{"formula": "MnP-type rhodium monogermanide", "lab value": "formation enthalpy = -113.8 kJ/mol (direct synthesis calorimetry)", "xc": "LAK", "formation energy from the elements [eV/atom]": -0.5}
{"formula": "half-Heusler HfPtSn", "xc": "B3LYP", "formation energy from the elements [eV/atom]": -1.1}